| Crystal | Symmetry | Case | Method | Result | experiment |
|---|---|---|---|---|---|
| ordered HfSe1.5S0.5 | #164 | - | r2SCAN+rVV10 | theoretical energy band gap 0.8 eV | HfSe1.5S0.5 (alloy, P-3m1): band gap = 1.35 eV (300 K, optical absorption edge) |
| Ag3Co2F7 | P1 | start: HSE06 | spin-polarised G₀W₀@HSE06 | separation between the conduction band edge and the lowest unoccupied d level in G₀W₀ starting from HSE06 3.03 eV | - |
| Co2O2(OH)2·H2O | #1 | - | r2SCAN+rVV10 | formation energy from the elements -1.2 eV per atom | - |
| K2BaGeS4 | #5 | non-spin-polarized | r2SCAN meta-GGA | V/N 28 Å^3/atom | - |
| Li4Cu2NiO5 | #47 | - | r2SCAN meta-GGA | V/N 10 Å^3/atom | - |
| Ti9Ge | Amm2 | - | r2SCAN meta-GGA | theoretical energy band gap 0.0 eV | - |
| Mo2O5 | P-1 | - | r2SCAN+rVV10 | V/N 14 Å^3/atom | - |
| Cs2PtTe2 | Immm | - | DFT (PBE) | V/N 40 Å^3/atom | - |